{"formula": "Ba3ZrRu2O9", "sg": "P6_3/mmc, #194", "xc": "DFT-r2SCAN", "enthalpy of formation [eV per atom]": -2.56}
{"formula": "Ni8SnAs2", "sg": "P-1", "case": "(100) surface, 8.2 Å film", "xc": "DFT-PBEsol", "mean density of states in a window of roughly ±0.2 eV centred on EF [states/eV per atom]": 0.823}
{"formula": "TiNi5", "case": "(010) film, about 10 Å thick, with Au for the outermost Ni", "xc": "DFT-PBEsol", "remark": "doubtful", "vertical height h between the lowest and highest atoms [angstrom]": 11.15}
{"formula": "Pd2Ag7", "sg": "P-62m, #189", "case": "In-for-Ag substitution (In_Ag) (13-fold site), 1 in 21", "xc": "DFT-r2SCAN", "a [angstrom]": 7.876, "lattice parameter c [angstrom]": 2.857, "mean dopant-site bond length (CN = 13) [angstrom]": 2.950, "volume change per atom [%]": 0.813}
{"formula": "Ti4MoC5", "sg": "R-3m", "case": "W substituting for Ti (site 1 of 2), 1 in 16", "xc": "PET-MAD-S 1.6 (machine-learned potential)", "substitutional energy [eV]": 1.53}
{"formula": "Sc6Sn2N", "sg": "Fm-3m, #225", "xc": "DFT-r2SCAN", "mean density of states in a window of roughly ±0.4 eV centred on EF [states/eV per atom]": 1.034}
{"formula": "WPdNi6", "sg": "P4/mmm", "case": "In substituting for Pd, 1 in 4", "xc": "DFT-PBEsol", "substitutional energy [eV]": -0.58}
{"formula": "MnP-type palladium monosilicide", "sg": "Pnma, #62", "xc": "BEEF-vdW", "mean density of states in a window of roughly ±0.4 eV centred on EF [states/eV per atom]": 0.283}
{"formula": "Ti3MoCu2(101) surface", "sg": "P4/mmm, #123", "case": "11.8 Å film", "xc": "DFT-r2SCAN", "mean density of states in a window of roughly ±0.2 eV centred on EF [states/eV per atom]": 1.178}
{"formula": "Ti3AlC", "sg": "R-3m", "case": "Bi substituting for Ti, 1 in 21", "xc": "DFT-r2SCAN", "a [angstrom]": 5.959, "lattice parameter c [angstrom]": 7.278, "mean dopant-site bond length (CN = 2) [angstrom]": 2.366, "volume change per atom [%]": 2.644}
{"formula": "LaPdP", "sg": "P63/mmc", "case": "(11-20) surface, 4.2 Å film", "xc": "DFT-HSE06", "calculated Eg^dir [eV]": 1.176}
{"formula": "La3Ag3In(010) surface", "sg": "P-1, #2", "case": "11.2 Å film", "xc": "vdW-DF3-opt1", "WF [eV]": 3.05}
{"formula": "α-FeMoO4", "sg": "C2/m", "case": "neutral Fe interstitial, 24-atom cell", "xc": "DFT-PBEsol", "mean density of states in a window of roughly ±0.4 eV centred on EF [states/eV per atom]": 0.437, "spin polarization near EF [%]": -96.97, "total magnetic moment per cell [μ_B]": 18, "largest local magnetic moment (spin contribution) [μ_B]": 3.337}
{"formula": "Ca3Pd2In3Ge(10-10) surface", "sg": "P-62m, #189", "case": "19.7 Å film", "xc": "DFT-HSE06", "remark": "doubtful: it includes the strain energy of another functional's geometry", "E_surf [J/m2]": 0.84}
{"formula": "AuAg5Zn6(100) surface", "sg": "C2/m, #12", "case": "13.5 Å film", "xc": "DFT-PBEsol", "remark": "doubtful: the k-mesh, or the interpolation on it, may be too coarse", "WF [eV]": 4.78}
{"formula": "KClF6", "sg": "R-3, #148", "case": "Br-for-Cl substitution (Br_Cl), 1 in 4", "xc": "DFT-r2SCAN", "remark": "doubtful: two programs disagree under PBEsol", "substitutional energy [eV]": -2.60}
{"formula": "thortveitite-type indium germanate", "sg": "C2/m, #12", "case": "B-for-Ge substitution (B_Ge), 1 in 6", "xc": "DFT-HSE06", "a [angstrom]": 6.682, "unit cell dimension b [angstrom]": 8.685, "lattice parameter c [angstrom]": 4.879, "mean dopant-site bond length (CN = 4) [angstrom]": 1.482, "volume change per atom [%]": -3.171}
{"formula": "CaCu2SiS4", "sg": "I-42m, #121", "case": "Pd-for-Cu substitution (Pd_Cu), 1 in 8", "xc": "DD-r2SCANH", "calculated HOMO-LUMO gap [eV]": 1.472, "total magnetic moment per cell [μ_B]": 1, "largest local magnetic moment (spin contribution) [μ_B]": 0.570}
{"formula": "In3Ga4AlN8", "sg": "R3m", "xc": "HSE03", "calculated largest Eg near the Fermi energy [eV]": 1.135, "calculated HOMO-LUMO gap [eV]": 1.135}
{"formula": "TaPt3S4Se4", "sg": "P3m1, #156", "case": "I-for-S substitution (I_S) (site 4 of 4), 1 in 12", "xc": "HSE06+D3(BJ)", "substitutional energy [eV]": 0.37}
{"formula": "YAgAl", "sg": "P-62m", "xc": "PET-MAD-S 1.6 (machine-learned potential)", "Voigt–Reuss–Hill shear modulus [GPa]": 39.68, "Young's modulus (Voigt–Reuss–Hill average) [GPa]": 101.2, "C11 [GPa]": 120.0, "C12 [GPa]": 40.71, "C13 [GPa]": 60.40, "C33 [GPa]": 110.8}
{"formula": "Pd3Se4", "sg": "R-3m, #166", "case": "neutral antisite Se on the Pd sublattice (Se_Pd) (next to 6 Se), 28-atom cell", "xc": "DFT-r2SCAN", "mean density of states in a window of roughly ±0.4 eV centred on EF [states/eV per atom]": 0.417}
{"formula": "SrCaPt6Ga4", "sg": "P6/mmm, #191", "xc": "r2SCAN+SOC", "average volume per atom [Å³ per atom]": 18.0}
{"formula": "alpha-lithium nitride", "case": "C-for-N substitution (C_N), 1 in 8", "xc": "DFT-HSE06", "calculated largest Eg near the Fermi energy [eV]": 0.736, "calculated HOMO-LUMO gap [eV]": 0.000, "total magnetic moment per cell [μ_B]": 1, "largest local magnetic moment (spin contribution) [μ_B]": 0.462, "experimental value": "undoped Li3N (hexagonal alpha-Li3N, P6/mmm): band gap = 2.18 eV (single crystal, optical measurement)"}
{"formula": "Mg2GeO4 (magnesium orthogermanate)", "sg": "Fd-3m, #227", "case": "Sr-for-Mg substitution (Sr_Mg), 1 in 8", "xc": "DFT-PBEsol", "substitutional energy [eV]": 1.84}
{"formula": "Fe13Co2Ir", "sg": "P4/mmm", "xc": "PBEsol+DMFT", "largest paramagnetic-state d-shell local moment at long times [μ_B]": 2.184, "largest unscreened (instantaneous) d-shell local moment [μ_B]": 2.553}
{"formula": "Zr3GeN2", "sg": "P6_3/mmc, #194", "case": "neutral antisite N on the Ge sublattice (N_Ge), 36-atom cell", "xc": "DFT-PBEsol", "mean density of states in a window of roughly ±0.4 eV centred on EF [states/eV per atom]": 0.398}
{"formula": "TaW2Mo8", "sg": "C2/m", "case": "(001) surface, 11.9 Å film", "xc": "DFT-HSE06", "calculated E_gap [eV]": 0.00}
{"formula": "LiScNiSi", "sg": "F-43m, #216", "case": "neutral antisite Li on the Sc sublattice (Li_Sc), 32-atom cell, from the pure elements", "xc": "BLYP", "remark": "doubtful: it includes the strain energy of another functional's geometry", "E_form [eV]": 1.01}
{"formula": "BaZn2Al5(100) surface", "sg": "Immm, #71", "case": "6.3 Å film", "xc": "DFT-HSE06", "remark": "doubtful: it includes the strain energy of another functional's geometry", "E_surf [J/m2]": 0.70}
{"formula": "Al5InGa2P2As6", "sg": "Cm, #8", "xc": "DFT-HSE06", "remark": "doubtful: it includes the strain energy of another functional's geometry", "enthalpy of mixing ΔH_mix from the P3m1 end members In3GaPAs3 and Al3GaPAs3 [meV atom⁻¹]": 1.272}
{"formula": "Pt3PdS8", "sg": "R-3m, #166", "case": "sheet, 2 layers", "xc": "DFT (LDA)", "calculated Eg^dir [eV]": 1.022}